Calculated properties

Co9CuSn2 [P-3m1] by MACE-MPA-0 (machine-learned potential) => bulk modulus 181 GPa
C3H6N6O5 [P21/c], 6 GPa by r²SCAN+D3(BJ) => lattice constant a 9.616 Å, lattice constant b 6.923 Å, lattice constant c 9.830 Å, density 2.159 g/cm³, mean distance to the nearest neighbour 1.176 Å, shortest distance from N to its first shell of neighbours 1.008 Å [experiment: C3H6N6O5 (P21/c): a = 10.165, b = 7.812, c = 9.959 Å (173 K, X-ray diffraction, on the paper's own axes)]
CoAl2TeO8 [Cmmm] by DFT-r2SCAN => largest spin moment on one atom 0.647 μB
M-Nb2O5 by r²SCAN+rVV10 => electron effective mass 0.52 m_e [experiment: Nb2O5 (phase not stated): electron mass 3 m_e (density-of-states)]
Mg3P2O8 [Cmce], +2% (001) biaxial strain, out-of-plane dimension fixed by DFT-PBEsol => electron effective mass 0.42 m_e
C15 NbCr2 [Fd-3m] by DFT-r2SCAN => volume 14 Å³/atom [experiment: volume 14.13 Å³/atom (diffraction)]
YPd5Se [P4/mmm], +3% uniaxial strain along [001], other dimensions held by DFT-PBEsol => density of states within about 0.2 eV of the Fermi level 0.460 states/eV per atom, energy relative to the unstrained cell 7.884 meV/atom, uniaxial stress, positive in tension 5.074 GPa
FePt2Ga [I4/mmm], +2% [001] uniaxial strain by DFT-PBEsol => volume 14 Å³/atom
C6H8O4 [P1], 4 GPa by HISS (remark: doubtful) => hole mass (harmonic mean over directions) 2.847 m_e
ZrW3S5Te3 [P3m1] by r²SCAN+D3(BJ) => volume 21 Å³/atom
C10H24Cu2N4O8 [P-1] by r²SCAN+D3(BJ) (remark: not the ground state) => volume 8 Å³/atom [experiment: volume 8.57 Å³/atom (123 K, diffraction)]
TaTiCu [P4/nmm], constrained to the HfTiCu lattice by MGGAC => density of states within about 0.2 eV of the Fermi level 1.140 states/eV per atom
C10H12N2O8S2 [P-1], (001) plane strained biaxially by +1% by r²SCANh => computed smallest direct gap 4.775 eV
BaCr2O5 [Pmmn], ε = +4.5% along [001], all other strain components zero by r²SCAN+rVV10 (remark: doubtful: the result may have an error that comes from the set-up or the analysis) => largest spin moment on one atom 1.599 μB
CaCdPH [P63mc], -2% biaxial strain in the (0001) plane by DFT-HSE06 => computed band gap 1.8 eV
CCl3F3Ge [C2/m], constrained to the CCl3F3Si lattice by HSE06+D3 (remark: doubtful) => hole mass (harmonic mean over directions) 4.327 m_e
Pt2Ni3TiAl6 [Amm2], +0.75% [100] uniaxial strain by SevenNet-0 (machine-learned potential) (remark: doubtful: it relaxed to a cell whose proportions differ from the given one's by over 8%) => volume 14 Å³/atom
MgTl2CdF6 [P4/mmm], 3 GPa by GLLB-SC => electron effective mass 0.53 m_e
RbKTe5 [Cm] by DFT-r2SCAN (remark: without LO-TO splitting) => highest zone-center phonon 166 cm-1
Pb2SiGe2 [Cm], -1% [100] uniaxial strain by PET-MAD-S 1.6 (machine-learned potential) => energy relative to the unstrained cell 0.651 meV/atom, uniaxial stress, positive in tension -0.711 GPa
Cu2ZnGeS4 [Fmm2] by M08-HX => computed band gap 4.8 eV [experiment: Cu2ZnGeS4 (orthorhombic, Pmn21): band gap 2.1 eV]
NaCl-type YSe, ε = +1.6% along [001], all other strain components zero by SevenNet-l3i5 (machine-learned potential) => energy relative to the unstrained cell 3.194 meV/atom, uniaxial stress, positive in tension 2.570 GPa
BaSrCr4O8 [P-31m] by PET-OMat-S (machine-learned potential) => volume 16 Å³/atom
CuAl2-type AgIn2 by HSEsol => volume 22 Å³/atom [experiment: volume 22.17 Å³/atom (diffraction)]
SrZrNi2Sb2 [R3m] by revTPSS => density of states within about 0.2 eV of the Fermi level 0.234 states/eV per atom
WPtGe [Pnma] by DFT-PBEsol => formation energy 0.0 eV/atom
CaPt2GaSi [P4/nmm] by N12-SX => density of states within about 0.2 eV of the Fermi level 0.439 states/eV per atom
Pd6TlSb [P4/mmm] by DFT-PBEsol => formation energy -0.3 eV/atom
Sr2CoB2O6 [C2/m], -1.5% biaxial strain in the (001) plane by DFT-PBEsol => volume 11 Å³/atom
RaSr2PdO5 [Immm] by DFT-PBEsol => density of states within about 0.2 eV of the Fermi level 0.426 states/eV per atom
RnF3 [P21/c] by PET-MAD-S 1.6+D3(BJ) (machine-learned potential) => volume 19 Å³/atom
C2H7ClN4O4Se [P-1] by DFT (LDA) (remark: doubtful) => electron effective mass 3.34 m_e